DFT results

At the r²SCAN shifted to the HSE06 gap level, La2CuO4 [Cmce] shows a static refractive index n(0) of 2.19, a high-frequency dielectric constant ε_∞ of 4.78, an index of refraction n for 589 nm light of 2.27, a birefringence in the long-wavelength limit of 0.219, a 589 nm birefringence of 0.304 and a V_d of 16. In experiments on it, the electronic permittivity is 5.
According to r2SCAN, post-perovskite CaIrO3 has a G-modulus of 82.3 GPa, a Young's modulus of elasticity of 214 GPa, a ν of 0.30, a crystal density of 8.24 g/cm^3, a B of 177 GPa and an elastic anisotropy (universal index) of 0.75. When it is measured, the bulk modulus is 181 GPa (single crystal, single-crystal compression to 8 GPa).
According to r2SCAN, TaAlGe [C2/c] has a number of electrons in occupied 4p states per Ge atom of 2.7 and a DOS-weighted average of E − E_F over occupied Ge 4p states of -3.89 eV.
According to r²SCAN+rVV10, Li(NH3)At [P21] has a hole effective mass along the a axis of 0.61 mₑ, a hole effective mass along b of 3.7 mₑ and an effective mass of holes along c* of 13 mₑ.
According to r2SCAN, Gd3In5O12 [Ia-3d] has a nearest-neighbour In–O distance of 2.04 Å and a nearest-neighbour Gd–O distance of 2.45 Å.
According to r2SCAN, CuAgSb [F-43m] has a number of electrons in occupied 5p states per Sb atom of 3.9 and a DOS-weighted average of E − E_F over occupied Sb 5p states of -3.31 eV.
At the r²SCAN+rVV10 shifted to the HSE06 gap level, K4HgP2 [R-3m] shows a calculated onset energy in excess of the band gap E_g of 0.59 eV, a direct absorption onset at α = 10 μm⁻¹ of 2.54 eV, an absorption coefficient at 589 nm from direct transitions of 0.44 per μm and an ideal solar cell efficiency η (thickness L = 0.5 μm, direct absorption) of 14.3 %.
At the r2SCAN level, CaCuO(AsO4) [P212121] shows a calculated E_g^dir of 0.84 eV.
At the r²SCAN+rVV10 level, K4Sb3 [Cmcm] shows a reflectance dip wavelength of 470 nm and a reflectance at the dip of 21 %.
According to r²SCAN+U, Sr6Co3ScO12 [P1] has an elastic stiffness C45 of 18.1 GPa, an elastic stiffness C46 of 17.0 GPa and an elastic stiffness C56 of 14.0 GPa.
At the r²SCAN+rVV10 level, C11H9N3O2 [P21] shows a hole effective mass along the a axis of 2.0 mₑ and a hole effective mass along b of 7.8 mₑ.
According to r2SCAN, Sc3Ag2Al4 [C2/m] has an average Bader volume of Sc of 12.2 Å³, an average Bader volume of Ag of 28.0 Å³ and an average Bader volume of Al of 18.9 Å³.
According to r²SCAN+rVV10, Pu3Sb [Pm-3m] has a Re(ε) at 633 nm of -2.0 and an imaginary part of the dielectric function at 633 nm of 21.
According to r²SCAN+U+rVV10 shifted to the HSE06 gap, Cs3Ti2Cl9 [P63/mmc] has a n_o(589 nm) of 1.82 and a refractive index n in the crystallographic c direction at λ = 589 nm of 1.84.
According to r²SCAN+rVV10, C8H10N4O2 [P-1] has an electron effective mass m* of 4.70 mₑ.
According to r²SCAN+rVV10, Rb2AgBrCl6 [I4/mmm] has a number of electrons in occupied 4p states per Rb atom of 6.0, an occupied Rb 4p band center relative to the valence band maximum of -10.34 eV, a number of electrons in occupied 4d states per Ag atom of 9.5, an occupied Ag 4d band center relative to the valence band maximum of -3.78 eV, a number of electrons in occupied 4p states per Br atom of 4.5 and a number of electrons in occupied 3p states per Cl atom of 5.5.
According to r2SCAN, Na3Ce2PrS6 [C2/m] has a m_e* (DOS) of 1.5 mₑ, an effective DOS N_c (T = 300 K) of 4.8e+19 cm⁻³, an energy of the next same-spin conduction band above the lowest conduction band of 0.05 eV, an absolute energy difference between the majority- and minority-spin conduction band edges of 0.12 eV, an effective mass (holes) of 49 mₑ and a m*_DOS,h of 14 mₑ.
At the r2SCAN level, Y3Au7Sn3 [P63/m] shows a DOS(E_F) of 0.38 per eV per atom.
According to r2SCAN, Rh4Ir2Pd [R-3m] has a rhodium 4d density of states at the Fermi energy per eV per rhodium atom of 1.25, an iridium 5d density of states at the Fermi energy per eV per iridium atom of 1.09 and a palladium 4d density of states at the Fermi energy per eV per palladium atom of 1.07.
According to r2SCAN, Fe4Co3 [R-3m] has a reflectance dip wavelength of 430 nm and a reflectance at the dip of 50 %.
At the r2SCAN level, AgZn4 [Immm] shows an average Bader volume of Ag of 17.7 Å³ and an average Bader volume of Zn of 14.1 Å³.
At the r²SCAN+rVV10 level, Rb3Sr2USe6 [C2/m] shows a principal component of the electric field gradient at the strontium site of 2.42 ×10²¹ V/m², a Sr-site field-gradient asymmetry parameter of 0.13, a Sr quadrupolar coupling constant C_Q (absolute value) of 17.8 MHz and a max. NQR freq. (Sr) of 2.97 MHz.
At the r2SCAN level, BaSrGe3 [Cmcm] shows a spectral extent of optical hyperbolicity of 0.00 eV and an interband ε_2 averaged over 800–2500 nm of 15.
According to r²SCAN with spin–orbit coupling, RbAs2S4 [P-1] has a valence-band spin splitting of 0.00 meV, a valence-band spin-splitting strength α_v of 0.00 eV Å, a spin splitting Δ_CB of 0.00 meV and a SOC-induced spin-splitting parameter α (conduction band) of 0.00 eV Å.